DFT results

| Compound | Space group | Case | expt. | Functional | Remark | Result |
|---|---|---|---|---|---|---|
| CaCoGe | P4/nmm | pressurized to 6 GPa | - | HSE12s | - | volume 17.4 Å³ per atom |
| CsSbN₂ | Fd3̄m | - | - | r2SCAN0 | - | calculated smallest direct gap 2.388 eV; median energy of the optical transitions 8.866 eV |
| ordered In₀.₅Ga₀.₅Te | I4cm | - | - | PET-MAD-S 1.6 (machine-learned potential) | - | formation energy -0.38 eV per atom |
| K₂PdS₂ | Cmc2₁ | - | - | PBEsol | doubtful | hole mass (harmonic mean over directions) 1.453 m_e |
| BaRuO₄ | I4₁/a | - | - | MS1 | not the ground state | hole mass (harmonic mean over directions) 3.457 m_e; largest spin moment on one atom 1.068 μB |
| ScFe₂CoC | P4/mmm | - | - | rVV10 | doubtful: the result may owe much to the strain of another method's geometry | largest spin moment on one atom 1.065 μB |
| Ba₂CoZnSe₆ | Fm3̄m | - | - | BLYP | - | spin polarisation near the Fermi level -31.71 %; largest spin moment on one atom 0.751 μB |
| Ba₂NiGe₂O₇ | P4̄2₁m | - | - | WC | - | largest spin moment on one atom 1.567 μB |
| CaRu₂BPb₂ | P4/mmm | - | - | HSE06 | - | density of states within about 0.2 eV of the Fermi level 0.202 states/eV per atom |
| Ga₄Al₃As₇ | R3 | - | - | PBEsol | - | hole mass (harmonic mean over directions) 0.146 m_e |
| Ag₂Tl | Cmcm | - | - | r²SCAN | - | density 11.28 g/cm³; mean distance to the nearest neighbour 2.935 Å; lattice constant b 5.262 Å; lattice constant c 4.875 Å; mean distance from the Tl site to its 12 nearest neighbours 3.137 Å |
| HfCl₄ | P2/c | -2% equibiaxial strain in (001) | - | LDA | - | mean electron effective mass 2.37 electron masses |
| BaLaTi₂N₅ | P4/mmm | - | - | SevenNet-l3i5 (machine-learned potential) | - | elastic constant C44 61.90 GPa; Poisson's ratio (Hill average) 0.314; longitudinal speed of sound in a polycrystal 6.499 km/s; transverse speed of sound in a polycrystal 3.385 km/s; elastic Debye temperature 463.2 K |
| Mn₂Rh₃Sb | P3̄m1 | -3% equibiaxial strain in (0001) | - | PBEsol | - | strain normal to the (0001) plane 2.951 % |
| CrRu₂Ir₆ | C2/m | - | - | PBEsol | - | elastic Debye temperature 448.4 K |
| SrMgSi₄ | P6/mmm | - | - | PET-OMat-S (machine-learned potential) | - | formation energy -0.11 eV per atom |
| H2InCl5 | P1 | - | - | RS-DDH | - | calculated smallest direct gap 6.983 eV |
| ordered Ba₀.₅Sr₀.₅O | P3̄m1 | - | - | rigid-ion Morse (force field) | - | volume 18.9 Å³ per atom |
| C₁₈H₁₂N₄ | P1̄ | - | - | LDA | - | mean electron effective mass 1.55 electron masses |
| GaVO₄ | Cmcm | +1.5% strain along the [100] axis, no transverse cell relaxation | - | HSE06 | - | calculated band gap 4.74 eV |
| NpIn₃ | Pm3̄m | - | ordered moment = 1.5 μB (for Np, 4 K, Mössbauer spectroscopy) | HSE06 | - | largest spin moment on one atom 3.661 μB |
| AlSe₂ | P6₃/mmc | - | - | rev-vdW-DF2 | doubtful | density of states within about 0.2 eV of the Fermi level 0.379 states/eV per atom |
| Ba₂RhZnSe₆ | Fm3̄m | - | - | MACE-MPA-0 (machine-learned potential) | without LO-TO splitting | highest zone-center phonon frequency 187 cm⁻¹ |
| SrVCoP₂ | I4̄m2 | - | - | MACE-MPA-0 (machine-learned potential) | - | volume 18.0 Å³ per atom |
| SrPd₂ZnAl | I4̄m2 | - | - | rSCAN | - | formation energy -0.64 eV per atom |
| Pt₅Ni₃ | Cmmm | - | - | MS-B86bl | - | density of states within about 0.2 eV of the Fermi level 1.219 states/eV per atom; spin polarisation near the Fermi level -40.22 %; largest spin moment on one atom 0.975 μB |
| Ti₆CuTe₂ | P6̄2m | same cell size and shape as Zr₆CuTe₂ | - | r2SCAN+SOC | - | density of states within about 0.2 eV of the Fermi level 0.848 states/eV per atom |
| Sn2SeTe | - | sheet, +2.4% biaxial strain in its plane | - | r²SCAN | - | ionization potential 4.52 eV |
| TaSn2S3Te2Se | Cm | - | - | rev-vdW-DF2 | - | volume 26.3 Å³ per atom |
| ordered AuTe₀.₂₅Se₀.₂₅S₁.₅ | P1 | same cell size and shape as Ag₄TeSeS₆ | - | PBEsol | - | onset of strong absorption (10 per μm) 1.048 eV; reflectance at 589 nm 43.48 %; refractive index at 589 nm 3.882; extinction coefficient at 589 nm 1.909; refractive index at 193 nm 1.627; extinction coefficient at 193 nm 1.803 |
| CuPbF₆ | P3 | - | - | N12 | - | net magnetic moment 0.10 μB per atom |
| C₁₂H₈AgN₅O₃ | C2 | pressurized to 3 GPa | - | HSE06+D3(BJ) | - | calculated smallest direct gap 3.025 eV; hole mass (harmonic mean over directions) 4.006 m_e |